{"formula": "tetragonal Al4RhNi", "sg": "I4/mmm", "case": "lattice parameters set to Mg4RhNi values", "xc": "r²SCAN", "average distance from each atom to its closest neighbor [Å]": 2.585, "average distance from the Al site to its 4 nearest neighbors [Å]": 2.585}
{"formula": "orthorhombic Zn2GeO4", "sg": "Cmmm", "xc": "HSE06", "cell volume per atom [Å3/atom]": 10, "observed": "Zn2GeO4 (R-3): volume 13.41 Å³/atom (diffraction)"}
{"formula": "rhombohedral Fe2Ni2Tl", "sg": "R-3m", "xc": "r²SCAN", "cell volume per atom [Å3/atom]": 14}
{"formula": "tetragonal LiCd2AlSe4", "sg": "I-4", "xc": "HSE06", "computed band gap [eV]": 2.7}
{"formula": "monoclinic Nb3VC2Si2", "sg": "Pm", "xc": "HSEsol+SOC", "computed band gap [eV]": 0.0}
{"formula": "monoclinic AgPb2Br5", "sg": "C2/c", "case": "at p = 1 GPa", "xc": "r²SCAN", "remark": "without LO-TO splitting", "highest-frequency Γ mode without LO–TO splitting [cm-1]": 139}
{"formula": "tetragonal ordered Sr1.5Ca0.5Ga", "sg": "P4/mmm", "xc": "r²SCAN", "electronic DOS in a window of about ±0.2 eV centered on the Fermi energy [states/eV per atom]": 0.687, "Drude ħω_p (rms average over x, y and z) [eV]": 3.711, "intraband plasma energy for polarisation parallel to the basal plane [eV]": 3.958, "ωp ∥ c [eV]": 3.159, "(ρλ)_avg over directions [10⁻¹⁶ Ω m²]": 20.64, "basal-plane ρλ [10⁻¹⁶ Ω m²]": 19.66}
{"formula": "tetragonal Cs2RbTlCl4", "sg": "I4/mmm", "case": "ε_[001] = +1%, uniaxial", "xc": "GGA-PBEsol", "E_strain [meV atom⁻¹]": 0.324, "uniaxial stress (+ tensile, − compressive) [GPa]": 0.331}
{"formula": "H6O2ICl", "sg": "R3m", "case": "-3% biaxial strain in the (0001) plane, other dimensions held", "xc": "HSE06+D3", "computed band gap [eV]": 5.7}
{"formula": "cubic Nb2TiMo", "sg": "F-43m", "xc": "PET-OMAD-S (machine-learned potential)", "remark": "without LO-TO splitting", "highest-frequency Γ mode without LO–TO splitting [cm-1]": 251}
{"formula": "beta-ZrSi", "case": "(010) plane strained biaxially by +3%", "xc": "HSE06", "lowest ω_opt(Γ) (< 0 if imaginary) [cm-1]": 137.2}
{"formula": "rhombohedral ordered Si0.5Sn0.5", "sg": "R3m", "xc": "GGA-PBEsol", "computed smallest valence-to-conduction band gap at the same k-point [eV]": 0.369}
{"formula": "tetragonal LaAgSi", "sg": "I4_1md", "case": "+2.4% biaxial strain parallel to (001), zero out-of-plane strain", "xc": "HSE06", "computed band gap [eV]": 0.0}
{"formula": "tetragonal Ba2Al4Si3Ge", "sg": "P-4m2", "xc": "r²SCAN", "intrinsic resistivity at 300 K [micro-ohm cm]": 22}
{"formula": "orthorhombic Y3Au3Ag3Al2Ga", "sg": "Imm2", "xc": "GGA-PBEsol", "computed band gap [eV]": 0.0}
{"formula": "rhombohedral CdAl4As4S", "sg": "R3m", "case": "(0001) plane strained biaxially by +1.5%", "xc": "r²SCAN", "E_strain [meV atom⁻¹]": 4.849, "avg. in-plane stress (+ = tension) [GPa]": 2.230}
{"formula": "monoclinic InBiO4", "sg": "P2/c", "xc": "r²SCAN", "cell volume per atom [Å3/atom]": 13}
{"formula": "Zr2MnCo6Sn3", "sg": "Immm", "xc": "r²SCAN", "lowest ω_opt(Γ) (< 0 if imaginary) [cm-1]": 110.6}
{"formula": "tetragonal WCu2Al", "sg": "P4mm", "xc": "EAM (force field)", "incompressibility [GPa]": 110}
{"formula": "W2Mo3C5", "sg": "P-6m2", "xc": "MACE-MPA-0 (machine-learned potential)", "VRH shear modulus G [GPa]": 187.9, "E_Hill [GPa]": 489.9, "elastic stiffness c11 [GPa]": 657.6, "elastic stiffness c12 [GPa]": 254.2, "elastic stiffness c13 [GPa]": 273.1, "elastic stiffness c33 [GPa]": 846.2}
{"formula": "monoclinic Fe5Si", "sg": "C2/m", "xc": "HSE06", "remark": "doubtful", "cell volume per atom [Å3/atom]": 12}
{"formula": "trigonal LaGeTaO6", "sg": "P-31c", "xc": "HSE06", "computed band gap [eV]": 5.3}
{"formula": "orthorhombic Cs4Au2PSb", "sg": "Amm2", "xc": "PET-MAD-S 1.6 (machine-learned potential)", "remark": "without LO-TO splitting", "highest-frequency Γ mode without LO–TO splitting [cm-1]": 299}
{"formula": "cubic NbRhGe", "sg": "F-43m", "xc": "RPA@r2SCAN", "E_f [eV atom⁻¹]": -0.6}